DFT results

With r²SCAN, we obtain for BaMo3Sb3 [P6_3/m, #176] a mean atomic volume of 26.6 Å^3/atom.
Calculations on TiRuAs [Ima2, #46] with r²SCAN yield a mean atomic volume of 14.8 Å^3/atom.
With r²SCAN, we obtain for MnPtIn [P63/mmc] a mean atomic volume of 17.4 Å^3/atom.
Calculations on ThI3Br [P41] with r²SCAN+rVV10 yield a mean atomic volume of 37.3 Å^3/atom.
Calculations on MgNiH2 [P4/mmm, #123] with r²SCAN yield a mean atomic volume of 8.4 Å^3/atom.
Calculations on Mg2In2Te5 [C2, #5] with GGA-PBE yield a mean atomic volume of 36.7 Å^3/atom.
With GGA-PBE, we obtain for samarium oxide bromide [P4/nmm, #129] a mean atomic volume of 24.2 Å^3/atom. As measured, it has a volume of 20.50 Å³/atom (diffraction).
With r²SCAN+rVV10, we obtain for Ba5Tl2Pb [I4/mcm, #140] a mean atomic volume of 43.6 Å^3/atom.
Calculations on hexagonal tripotassium bismuthide [P6_3/mmc, #194] with HSE yield a mean atomic volume of 45.5 Å^3/atom. When it is measured, the volume is 45.17 Å³/atom (diffraction).
Calculations on Li4LuO2F3 [R3m] with HSE yield a mean atomic volume of 11.3 Å^3/atom.
Calculations on HfOsPtSi [C2/m] with r²SCAN yield a mean atomic volume of 15.6 Å^3/atom.
With r²SCAN+U, we obtain for Sr9FeO10 [C2/m, #12] a mean atomic volume of 16.9 Å^3/atom.